DFT results

## CaFCl (11-20) surface (#194), 7.9 Å thick layer
r2SCAN+rVV10 results
ionization energy: 7.35 eV

## B1 RbCl (001) surface, 13.4 Å thick layer
DFT (LDA) results
ionization energy: 6.23 eV

## beta-Si3N4 (0001) surface, 7.3 Å thick layer
DFT-PBE results
ionization energy: 5.77 eV

## CuPt-ordered InGaP2 (R3m), (11-20) surface, 6.1 Å film
DFT-PBEsol results
ionization energy: 5.29 eV

## ordered As2Se1.5S1.5, 2D sheet
DFT-PBEsol results
remark: doubtful
ionization energy: 5.82 eV

## In3GaSe3S (Cm), sheet, 2 layers
PBE+D4 results
remark: doubtful
ionization energy: 5.50 eV

## HgS (10-10) surface (#186), 3.6 Å thick layer
revTPSS results
ionization energy: 5.11 eV
measured: HgS (phase not stated): ionisation energy = 5.9 eV (photoelectric threshold)

## SrMgSe2 (110) surface (#123), 14.8 Å thick layer
DFT-PBEsol results
ionization energy: 4.44 eV

## Sc2SnO5 (001) surface (#63), 5.2 Å thick layer
DFT (LDA) results
ionization energy: 5.08 eV

## GaAlS3 (001) surface (#12), 20.3 Å thick layer
HSE06@PBE results
ionization energy: 7.23 eV

## GeO (P4/nmm), sheet, 5 layers
HSE06@PBE results
ionization energy: 5.28 eV

## A-type Lu2O3 (P-3m1), (10-11) surface, 10.9 Å film
DFT-r2SCAN results
ionization energy: 1.98 eV

## TiFeI6 (#146), 2D sheet, 1 ML
rVV10 results
ionization energy: 5.34 eV

## wurtzite CdTe (10-10) surface, 16.2 Å thick layer
DFT (LDA) results
ionization energy: 5.50 eV
measured: CdTe (F-43m): ionisation energy = 5.72 eV

## BaS2 (010) surface (#15), 9.6 Å thick layer
HSE06@PBE results
ionization energy: 5.02 eV

## Mo3S4Se2, 2D sheet
HSE06@PBE results
ionization energy: 5.78 eV

## Li4NH, (001) slab, ~10 Å thick
DFT-r2SCAN results
ionization energy: 2.42 eV

## GeSi2 (Imma), (010) surface, 11.7 Å film, hydrogen-capped
DFT-PBEsol results
ionization energy: 4.43 eV

## alpha-SnS (Pnma), sheet, 3 layers
r2SCAN+rVV10 results
ionization energy: 4.57 eV
measured: SnS (Pnma): ionisation energy = 4.71 eV (single crystal, 300 K, XPS)

## AlN (Fm-3m), (001) surface, 10.1 Å film
PBE0@PBE results
ionization energy: 6.00 eV
measured: AlN (P63mc): ionisation energy = 9.5 eV (air-exposed epitaxial film, unchanged after sputter and anneal, synchrotron ARUPS)

## GaBN2 (11-20) surface (#156), 5.7 Å thick layer
DFT-r2SCAN results
ionization energy: 5.35 eV

## rhombohedral GeSe (11-20) surface, 15.7 Å thick layer
HSE06@PBE results
ionization energy: 4.90 eV
measured: GeSe (orthorhombic (GeS-type, Pnma)): ionisation energy = 5.47 eV (photoemission)

## zinc-blende CdS (110) surface (#216), 6.2 Å thick layer
PBE+D3 results
ionization energy: 5.92 eV
measured: CdS (phase not stated): ionisation energy = 6.7 eV (single crystal, (110) face, 1x1 surface)

## MoO2Br2 (#9), 2D sheet, thickness of 2 layers
rev-vdW-DF2 results
ionization energy: 7.00 eV